Computed values

Compound  Space group  System  Method  Remark  Result
CaI2  P-3m1, no. 164  -  rev-vdW-DF2  -  net magnetization 0.0 Bohr magnetons per atom
ZnTe, doped with 10^19.2 cm⁻³ As, grown at 900 °C with anion share 0.1 and 10^0 bar of hydrogen, annealed at 375 °C  -  -  VASP (PBEsol)  -  log10 of the hole concentration in cm⁻³ 19.20; log₁₀(compensating charge density/cm⁻³) 14.54; supersaturation Δμ -0.656 eV
BaZnBr4  I41/a  -  a hybrid's calculation of manganese's light (HSE06 ΔSCF on r²SCAN+U's structure, scaled to measurement)  -  E_em(Mn²⁺) 2.29 eV
Nb6Mo3O18(SeO3)4(SeO4)2  Cm, no. 8  -  HSE06+D3  -  calculated direct band gap 4.17 eV; volumetric mass density 4.32 g/cm^3; ΔE vs. competing phases 53 meV atom⁻¹
PtIrBrCl7  C222, no. 21  -  r²SCAN+rVV10  -  cell volume per atom 24 Å^3/atom
PbTi(BO3)2  R-3, no. 148  (0001) facet, another cut  r²SCAN+rVV10  may be polar  specific surface energy 1.7 J/m2
Cu2As  P4/nmm, no. 129  (111) facet  PBE  -  specific surface energy 0.7 J/m2
Na3TlI4  I4/mmm, no. 139  -  r²SCAN+rVV10  -  heat of formation -1.3 eV/atom
Rh2GaSn2  P-3m1, no. 164  -  r2SCAN  -  cell volume per atom 18 Å^3/atom
LiCu2P2  I4/mmm, no. 139  -  r²SCAN+rVV10  -  net magnetization 0.0 Bohr magnetons per atom
1-µm-thick GaAs layer doped at 1 × 10¹⁵ cm⁻³  -  -  PBE phonon scattering with HSE06-matched bands in an energy-diffusion equation  -  e⁻ drift velocity at breakdown 0.512 10⁷ cm/s
NiPdO4  P2/c, no. 13  -  r²SCAN+rVV10  -  heat of formation -0.7 eV/atom